Calculated properties

Compound & Space group & System & Functional & Remark & Result & measured \\
\hline
TiGeO4 & Cmmm & -0.8% biaxial strain in the (001) plane & B3LYP & - & calculated band gap 3.08 eV & - \\
Cd$_2$SeTe & R-3m & - & DFT (PBEsol) & - & formation energy -0.34 eV per atom & - \\
hcp Ir & P63/mmc & +1.5% biaxial strain in the (11-20) plane & GFN1-xTB (tight binding) & - & volume 15.7 Å³ per atom & unstrained Ir (Fm-3m): volume = 14.15 Å³/atom (diffraction) \\
SiGe & I-4m2 & - & PET-OMAD-S (machine-learned potential) & - & volume 16.6 Å³ per atom & - \\
CdCl2-type nickel dichloride & - & +1% biaxial strain in the (0001) plane & r2SCAN+rVV10 & - & lattice constant a 3.479 Å; lattice constant c 16.99 Å; density 3.626 g/cm³; mean distance to the nearest neighbour 2.396 Å; shortest distance from Ni to its first shell of neighbours 2.396 Å; longest distance from Ni to its first shell of neighbours 2.396 Å & unstrained NiCl2 (CdCl2 type, R-3m): a = 3.483 Å; unstrained NiCl2 (hexagonal, R-3m): density = 3.51 g/cm³ \\
Mo$_3$Ru$_3$Al$_5$ & Cm & - & PET-OMat-S (machine-learned potential) & - & volume 14.9 Å³ per atom & - \\
AgCu2Al & F-43m & - & DFT (PBEsol) & without LO-TO splitting & highest zone-center phonon frequency 264 cm⁻¹ & - \\
AlSc$_4$N$_5$ & R-3m & - & DFT (PBE) & - & elastic constant C33 445.8 GPa; elastic constant C44 138.0 GPa; Poisson's ratio (Hill average) 0.212; longitudinal speed of sound in a polycrystal 9.743 km/s; transverse speed of sound in a polycrystal 5.887 km/s; elastic Debye temperature 874.4 K & - \\
Sn2PbSi5 & Cmm2 & +2% biaxial strain in the (001) plane, other dimensions held & r2SCAN meta-GGA & - & mean distance to the nearest neighbour 2.525 Å; shortest distance from Pb to its first shell of neighbours 2.657 Å; longest distance from Pb to its first shell of neighbours 2.799 Å & - \\
vacancy-ordered double perovskite Cs2SnBr6 & Fm-3m & - & DFT-LDA & - & volume 31.9 Å³ per atom & - \\
Mo$_4$S$_3$Te$_5$ & Cm & -3.6% uniaxial strain along [010] & rVV10 & - & mean electron effective mass 0.61 electron masses & - \\
CaNiSi$_2$O$_6$ & C2/c & +2% uniaxial strain along [001] & DFT (PBE) & - & volume 11.4 Å³ per atom & unstrained CaNiSi2O6 (C2/c): volume = 10.89 Å³/atom (diffraction) \\
PbSrZr$_2$O$_6$ & Fm-3m & - & DFT-LDA & - & lowest optical phonon at the zone centre (negative if imaginary) -194.1 cm⁻¹; mean electronic relative permittivity 5.783; long-wavelength refractive index (mean over directions) 2.405; birefringence (extraordinary less ordinary index) 0.000 & - \\
tetragonal Ruddlesden-Popper Sr3Hf2O7 & I4/mmm & - & PET-OMat-S (machine-learned potential) & - & volume 14.9 Å³ per atom & - \\
PdTe$_2$ (palladium ditelluride) & P-3m1 & - & DFT-LDA & - & volume 23.8 Å³ per atom & volume = 23.90 Å³/atom (113 K, diffraction) \\
Ba$_2$TiRuO$_6$ & P4/mmm & - & rSCAN & doubtful & largest spin moment on one atom 1.407 μB & - \\
MnCo$_2$Ge & Fm-3m & on the lattice of MnCo2Si & r2SCAN meta-GGA & - & calculated band gap 0.00 eV & unstrained MnCo2Ge (L21 Heusler, Fm-3m): band gap = 0 eV (metallic, no gap) \\
WS$_3$ (tungsten trisulphide) & P6/mmm & at 1 GPa & GFN1-xTB (tight binding) & - & density of states within about 0.4 eV of the Fermi level 0.300 states/eV per atom & - \\
Sc$_2$H$_3$Br$_3$ & R32 & - & SevenNet-0+D3(BJ) (machine-learned potential) & - & volume 16.5 Å³ per atom & - \\
TiIn & P4/mmm & -0.75% uniaxial strain along [100] & LAK & - & density of states within about 0.2 eV of the Fermi level 0.643 states/eV per atom; mean Fermi velocity 4.434 10⁵ m/s & - \\
IrPtO$_4$ & P-3m1 & -1.6% biaxial strain in the (0001) plane & PBE+D3(BJ) & - & density of states within about 0.2 eV of the Fermi level 0.439 states/eV per atom; mean in-plane stress, positive in tension -7.213 GPa & - \\
ZrHfMn & Imma & - & DFT (PBE) & - & calculated band gap 0.00 eV & - \\
GdCuSb & P6$_3$/mmc & - & DFT (PBE) & doubtful & density of states within about 0.2 eV of the Fermi level 1.067 states/eV per atom; spin polarisation near the Fermi level -57.67 % & - \\
CuAlCl$_4$ (cuprous aluminum chloride) & P2/m & +2.4% uniaxial strain along [100], other dimensions held & PBE+D3(BJ) & doubtful & hole mass (harmonic mean over directions) 4.913 m_e & - \\